Pt3 S8 W1 (P-3m1, no. 164) was studied in DFT-LDA (remark: doubtful: it relaxed to a cell whose proportions differ from the given one's by over 8%), where its calculated E_g equals 0.00 eV. D03 Ta3W was studied in GGA-PBEsol (remark: without LO-TO splitting), where its highest optical phonon frequency at Γ equals 184 cm^-1. Within DFT-LDA, Rh1 Ta5 (Cmmm, no. 65) is found to have a mean density of states in a window of roughly ±0.2 eV centred on E_F of 0.761 states/eV per atom. Al3 Ga2 N3 P2 (R3m, no. 160) was studied in r²SCAN+SOC, where its mean atomic volume equals 14.2 Å³ per atom. Within SevenNet-l3i5 (machine-learned potential), C1 N2 O2 Y2 (P-3m1, no. 164) (+2.25% shear strain between [11-20] and [1-100]) is found to have a ΔE vs. the undeformed cell of 1.015 meV atom⁻¹ and a shear stress of 1.012 GPa. CsLiGeF6 (P312) (+3% biaxial strain in the (0001) plane, other dimensions held) was studied in optB88-vdW, where its calculated E_g equals 5.50 eV. Au2 Hf1 Sr1 (P4/mmm, no. 123) (on the lattice of SrHfPd2) was studied in GGA-PBEsol, where its mean density of states in a window of roughly ±0.2 eV centred on E_F equals 0.781 states/eV per atom. Al4 In1 N5 (I-4m2, no. 119) was studied in EV93 (remark: doubtful), where its hole effective mass (harmonic mean over directions) equals 0.816 m_e. Li3TaO4 (lithium orthotantalate) (C2/m, no. 12) (-2% biaxial strain in the (001) plane) was studied in DFT-LDA, where its calculated minimum vertical band gap equals 2.457 eV. Measurements on unstrained Li3TaO4 (alloy, Fm-3m) find a smallest direct gap of 4.95 eV (diffuse reflectance). Within HSE, Ge2 Mg1 (R-3m, no. 166) is found to have a ΔH_f of -0.03 eV atom⁻¹. Within evGW0@r²SCAN, Be1 Cd2 Te3 (P3m1, no. 156) (-1.2% biaxial strain in the (0001) plane) is found to have a calculated E_g of 2.10 eV. Within r²SCAN, Nb1 Pd4 (I4/m, no. 87) is found to have a crystal density of 11.29 g/cc, a ⟨d_NN⟩ of 2.754 Å, a unit-cell edge length a of 6.295 Å, a lattice constant c of 3.848 Å and a mean bond length between the Pd site and its 12 nearest neighbours of 2.786 Å.